First-principles data

La₃Sn [Pm-3m, no. 221] was studied in LDA, where its bulk modulus B equals 51 GPa.
Within PBE+D3(BJ), Al2SeS [P-3m1] (on the lattice of Ga2SeS) is found to have a lowest zone-center optical phonon frequency (negative if imaginary) of 27.66 1/cm, an orientationally averaged electronic relative permittivity ε_r,∞ of 6.415, a zero-frequency electronic refractive index (directional average) of 2.533 and a birefringence n_∥ − n_⊥ relative to the optic axis of -0.280.
lead scandium tantalum oxide [P4/mmm, no. 123] was studied in PBEsol (remark: without LO-TO splitting), where its maximum zone-center phonon frequency (no LO-TO splitting) equals 762 1/cm. Experiment gives Pb2ScTaO6 (Fm-3m) a highest zone-centre phonon of 830 cm⁻¹ (Raman scattering).
Within TPSS, silver orthothioarsenite [R3c, no. 161] is found to have an electron effective mass of 0.45 m_0.
Ti₂NbMoS₈ [C2/m, no. 12] (+1% biaxial strain parallel to (100), zero out-of-plane strain) was studied in PBE, where its density of states N(E) averaged over approximately E_F ± 0.4 eV equals 0.477 states/eV per atom.
carborundum [P6₃mc, no. 186] (+1.6% (0001) biaxial strain) was studied in PBE, where its lattice constant a equals 3.144 Å, its unit cell dimension c equals 40.38 Å, its ρ equals 3.082 g/cc, its average distance from each atom to its closest neighbor equals 1.903 Å, its smallest first-neighbour distance of carbon equals 1.901 Å and its maximum distance from C to its first-shell neighbors equals 1.920 Å. Measurements on unstrained SiC (6H, P63mc) find a density of 3.218 g/cm³ (300 K, X-ray powder diffraction).
Within HSE06@PBE, W₄S₅Se₃ [P3m1, no. 156] is found to have a computed lowest direct band-gap energy E_dir of 1.307 eV.
Within PBE+D3(BJ), TiOS [P-4m2, no. 115] is found to have a volume per atom of 17.4 Å³ per atom.
Within PBE, GaBAsSb [R3m, no. 160] is found to have a volume per atom of 20.4 Å³ per atom.
Within PBE, thallium lead triiodide [Pm-3m, no. 221] (remark: without LO-TO splitting) is found to have a maximum zone-center phonon frequency (no LO-TO splitting) of 71 1/cm.
Within LDA, Mo3Ru3Al5 [Cm] is found to have a computed band gap of 0.00 eV.
MgCdHgTe₃ [P3m1, no. 156] was studied in PBEsol, where its volume per atom equals 34.1 Å³ per atom.
Within PBEsol, strontium aluminum tantalate [P4/mmm, no. 123] is found to have a computed band gap of 1.03 eV.
Pb2CGe [P3m1] was studied in PBEsol, where its volume per atom equals 24.5 Å³ per atom.
Cd₄STe₃ [Pmm2, no. 25] was studied in Stillinger-Weber (force field) (remark: without LO-TO splitting), where its maximum zone-center phonon frequency (no LO-TO splitting) equals 346 1/cm.
Within r²SCAN, a freestanding sheet of ferrous sulfide is found to have a lowest zone-center optical phonon frequency (negative if imaginary) of 254.9 1/cm.
wurtzite zinc(II) selenide was studied in Stillinger-Weber (force field), where its Voigt–Reuss–Hill shear modulus equals 27.08 GPa, its aggregate Young's modulus Y (VRH) equals 71.02 GPa, its c11 equals 100.5 GPa, its c12 equals 45.30 GPa, its c13 equals 42.39 GPa and its c33 equals 103.1 GPa. In experiments on ZnSe (F-43m), the shear modulus is 29.1 GPa and the Young's modulus is 67 GPa (polycrystal, standard CVD).
rhombohedral barium titanium oxide (+3% (0001) biaxial strain) was studied in GLLB-SC (remark: doubtful: the result may have an error that comes from the set-up or the analysis), where its hole eff. mass (directional harmonic avg.) equals 1.790 m_0.
Within r²SCAN, Mg5Zn2O7 [C2/m] is found to have an electron effective mass of 0.34 m_0.
Within PET-OMat-S (machine-learned potential), HfWN2 [P-6m2] is found to have a Voigt–Reuss–Hill shear modulus of 190.1 GPa, an aggregate Young's modulus Y (VRH) of 472.6 GPa, a c11 of 561.0 GPa, a c12 of 146.6 GPa, a c13 of 185.5 GPa and a c33 of 608.5 GPa.
Within PBE, HfTaFe₄ [P6₃mc, no. 186] (-1.5% (0001) biaxial strain) is found to have a density of states N(E) averaged over approximately E_F ± 0.4 eV of 1.157 states/eV per atom, a spin polarization near E_F of -11.85 %, a highest spin moment of any atom of 1.519 Bohr magnetons and a mean biaxial stress (tension positive) of -4.492 GPa.
WMo₂N₃ [P-3m1, no. 164] was studied in PBEsol, where its density of states N(E) averaged over approximately E_F ± 0.4 eV equals 0.459 states/eV per atom and its energy relative to the P-6m2 ordering equals -1.967 meV atom⁻¹.
Within rev-vdW-DF2, GeSi5N8 [I-4] is found to have a volume per atom of 10.1 Å³ per atom.
Within PBE, Ta₂SiGe [Pmmm, no. 47] (using the Hf₂SiGe cell parameters) (remark: doubtful) is found to have an avg. Fermi velocity v_F of 6.319 10⁵ m/s.